First-principles data

PBEsol gives gold silver antimonide (Au3AgSb) [P2/m] a density of states within about 0.2 eV of the Fermi level of 0.346 states/eV per atom.
r2SCAN predicts that wurtzite InN (+0.75% axial strain in the [1-100] direction) has a mean transverse strain of -0.237 %.
PBE predicts that RbAgAu6S4 [Cm] has a lattice constant a of 17.22 Å, a lattice constant c of 8.659 Å, a density of 7.452 g/cm³, a mean distance to the nearest neighbour of 2.455 Å, a β of the conventional cell of 90.22 ° and a shortest distance from Ag to its first shell of neighbours of 2.483 Å.
PBE gives lithium silver hydride (Li2AgH3) [C2/m] a volume of 9 Å³/atom.
Measurements on GeTe (Fm-3m) find a volume of 27.27 Å³/atom (diffraction). PBEsol predicts that alpha-GeTe [R3m] has a volume of 26 Å³/atom.
PBE gives intermetallic Ir3AgCu4Al8 [Cm] (biaxial ε∥ = -1%, (100) plane) a density of states within about 0.4 eV of the Fermi level of 0.304 states/eV per atom, an energy relative to the unstrained cell of 2.349 meV/atom and a mean in-plane stress, positive in tension of -2.353 GPa.
Experiment gives Nb3Sn (Pm-3n) at ambient pressure a volume of 18.42 Å³/atom (diffraction). r2SCAN gives A15 Nb3Sn (at p = 9 GPa) a volume of 18 Å³/atom.
PBEsol predicts that Ca2 I3 P1 Sn1 [P4/mmm] has a volume of 33 Å³/atom.
PBE gives ZrNbN2 [P4/mmm] (+3.6% biaxial strain in the (001) plane) a volume of 12 Å³/atom.
LDA predicts that SnSi2O6 [C222] (-1% uniaxial strain along [010]) has a longest distance from O to its first shell of neighbours of 1.604 Å and a mean transverse strain of 0.329 %.
HSE06@PBE gives Ca2 O8 P2 Sr1 [R-3m] (+3.6% uniaxial deformation along [0001], cell otherwise fixed) a theoretical band gap of 7.2 eV.
In the lab, TaVO5 (Pnma) at ambient pressure shows a volume of 16.19 Å³/atom (diffraction). vdW-DF-cx predicts that TaVO5 [P2/m] (at 5 GPa) has a volume of 12 Å³/atom.
SevenNet-l3i5 (machine-learned potential) gives Cd7 S3 Se2 Te2 [Imm2] (biaxial ε∥ = +0.5%, (010) plane) a volume of 30 Å³/atom.
r2SCAN+D3(BJ)-ATM gives LiHgB2C2 [P-3m1] (at 2 GPa) a theoretical band gap of 0.0 eV.
As measured, unstrained RbAgO (I4/mmm) has a = 10.025, c = 5.67 Å. r2SCAN gives rubidium silver oxide (RbAgO) [I4/mmm] (biaxial ε∥ = -1.5%, (001) plane) a lattice constant a of 9.886 Å, a lattice constant c of 5.853 Å, a density of 4.862 g/cm³, a mean distance to the nearest neighbour of 2.289 Å, a shortest distance from O to its first shell of neighbours of 2.044 Å and a longest distance from O to its first shell of neighbours of 2.044 Å.
SevenNet-0 (machine-learned potential) gives intermetallic MoAl2 [I4/mmm] an energy of formation of -0.4 eV/atom.
SCAN predicts that CuPt-type In0.5Ga0.5As (remark: doubtful: it includes the strain energy of another functional's geometry) has an energy of formation of -0.3 eV/atom.
r2SCAN+rVV10 predicts that ordered InSe0.5S0.5 [P-6m2] (biaxial ε∥ = +2%, (0001) plane) has a volume of 29 Å³/atom.
PBE+D3(BJ) predicts that GeTe2 [P42/nmc] has a density of states within about 0.2 eV of the Fermi level of 0.387 states/eV per atom.
When unstrained Li3P (P63/mmc) is measured, the volume is 14.63 Å³/atom (167 K, diffraction). CHGNet 0.3.0 (machine-learned potential) gives hexagonal Li3P [P63/mmc] (biaxial ε∥ = +3%, (0001) plane) a volume of 16 Å³/atom.
In the lab, unstrained Ca3WO6 (P21/c) shows a band gap of 3.6 eV (powder, diffuse reflectance). HSE06@PBE predicts that calcium tungsten oxide (Ca3WO6) [R-3] (biaxial ε∥ = +1%, (0001) plane) has a theoretical band gap of 5.2 eV.
LDA gives Li2NbOsO6 [R3] (+1.2% biaxial strain in the (0001) plane) a density of states within about 0.2 eV of the Fermi level of 0.568 states/eV per atom, an energy relative to the unstrained cell of 1.541 meV/atom and a mean in-plane stress, positive in tension of 2.342 GPa.
HSE06@PBE predicts that a sheet of cadmium tin oxide (CdSn5O6) (using the MgSn5O6 cell parameters) (remark: doubtful) has an electron affinity of 3.3 eV.
PBEsol predicts that iron cobalt nickel boride (Fe2CoNi3B6) [Amm2] (biaxial ε∥ = -0.75%, (010) plane) has a density of states within about 0.4 eV of the Fermi level of 0.489 states/eV per atom, a spin polarisation near the Fermi level of -11.76 %, a largest spin moment on one atom of 1.013 μB, an energy relative to the unstrained cell of 1.093 meV/atom and a mean in-plane stress, positive in tension of -3.010 GPa.